According to r2SCAN+D3(BJ), the (100) surface of α-vanadium pentoxide in Pmmn (t_film = 7.1 Å) has a calculated smallest direct gap of 2.354 eV. As measured, bulk V2O5 (Pmmn) has a smallest direct gap of 2.3 eV (powder, diffuse reflectance).
According to GGA-PBEsol, the (110) surface of YAgS2 in C2/m (11.5 Å film) has a calculated smallest direct gap of 2.137 eV.
According to GW (G0W0 from r2SCAN), a 2D slab of AlIn2Se3 in P1 (1-layer) has a calculated smallest direct gap of 3.826 eV.
At the HISS level, a (110)-oriented film of calcium stannate (CaSnO3) (approximately 12 Å thick, indexed in the ordered unit cell, with Ba on the outermost Ca sites) (remark: doubtful: the cells may differ in a second way, such as a distortion that only some of them made, so their differences needn't come from the stated change) shows a calculated smallest direct gap of 4.419 eV.
According to r²SCAN, the (11-20) surface of UBi2O6 in P-3m1 (t_film = 7.7 Å) has a calculated smallest direct gap of 1.741 eV.
At the HSE level, the (11-20) surface of KRhSe2 in R-3m (t_film = 7.7 Å) shows a calculated smallest direct gap of 1.281 eV.
At the r2SCAN+rVV10 level, the (10-11) surface of Zr2N2Se in P63/mmc (6.1 Å film) shows a calculated smallest direct gap of 1.129 eV.
According to HSE06+D3, a 2D slab of HfS2Cl2 in C2/m (2L) has a calculated smallest direct gap of 2.790 eV.
According to HSE, a (001) film of Na2TiO3 (about 8 Å thick) has a calculated smallest direct gap of 4.865 eV.
According to TASK, ZrSnSe4 in P21/m has a calculated smallest direct gap of 1.672 eV.
According to HISS+SOC, the (110) surface of Ta2SnO6 in C2/m (t_film = 10.6 Å) (remark: doubtful: the cells may differ in a second way, such as a distortion that only some of them made, so their differences needn't come from the stated change) has a calculated smallest direct gap of 4.152 eV.
At the HSE12 level, ThSe2Cl2 in C2/m shows a calculated smallest direct gap of 2.367 eV.
At the MS1 level, the (100) surface of CdHg2S3 in Cmc21 (t_film = 12.4 Å) shows a calculated smallest direct gap of 1.394 eV.
According to HISS, the (100) surface of Na4GaI5 in C2/m (19.7 Å film) has a calculated smallest direct gap of 3.952 eV.
At the GGA-PBEsol level, the (010) surface of CuZnGaSe3 in Cm (t_film = 7.9 Å) shows a calculated smallest direct gap of 1.255 eV.
At the r²SCAN level, the (100) surface of KLiZnTe2 in C2/m (18.0 Å film) shows a calculated smallest direct gap of 2.016 eV.
At the HSE06+D3 level, a 2D slab of YBiO2I2 in P4mm (1-layer) shows a calculated smallest direct gap of 3.320 eV.
At the r2SCAN+D3(BJ) level, β-arsenic telluride in R-3m shows a calculated smallest direct gap of 0.292 eV. As measured, As2Te3 (alpha, monoclinic, C2/m) has a band gap of 0.46 eV.
At the HSE06+D3 level, GaGeSe in R-3m shows a calculated smallest direct gap of 1.054 eV.
According to HISS, the (100) surface of NaCuZrTe3 in Pnma (14.7 Å film) has a calculated smallest direct gap of 0.757 eV.
At the HSE level, the (100) surface of Na2BaSiSe4 in I-42m (t_film = 7.4 Å) shows a calculated smallest direct gap of 3.189 eV.
According to HSEsol+SOC, the (100) surface of BaZnTiSe4 in P4/nbm (12.2 Å film) has a calculated smallest direct gap of 2.742 eV.
According to HSE03, a (11-20)-oriented film of Mg2PbS3 (approximately 8 Å thick, indexed in the ordered unit cell, with Zn on the outermost Pb sites) has a calculated smallest direct gap of 1.901 eV.
At the HISS level, the (110) surface of AuO in P21/c (t_film = 14.0 Å) shows a calculated smallest direct gap of 1.174 eV.
According to SCAN+rVV10, a sheet of Mg2Al2S3Te2 in P-3m1 (1 layer) has a calculated smallest direct gap of 3.382 eV.
At the r2SCAN+D3(BJ) level, a 2D slab of HfTiSSe3 in C2/m (1-layer) shows a calculated smallest direct gap of 0.289 eV.
According to HSE12s, TlCuSe in P4/nmm has a calculated smallest direct gap of 1.409 eV.
According to HSEsol, ZnSe in P42/mnm has a calculated smallest direct gap of 2.421 eV. When ZnSe (zincblende, F-43m) is measured, the band gap is 2.7 eV (298 K).
According to HSE, the (110) surface of WTiO4 in I41md (t_film = 7.1 Å) (remark: doubtful) has a calculated smallest direct gap of 0.602 eV.
At the MS-PBEl level, the (010) surface of Ge5S2SeTe2 in Cm (t_film = 4.0 Å) shows a calculated smallest direct gap of 1.134 eV.
At the HSE level, Ag2GaBS4 in I-4 shows a calculated smallest direct gap of 2.931 eV.
At the HSE level, the (100) surface of LiAgMoO4 in I-4 (t_film = 10.1 Å) shows a calculated smallest direct gap of 4.551 eV.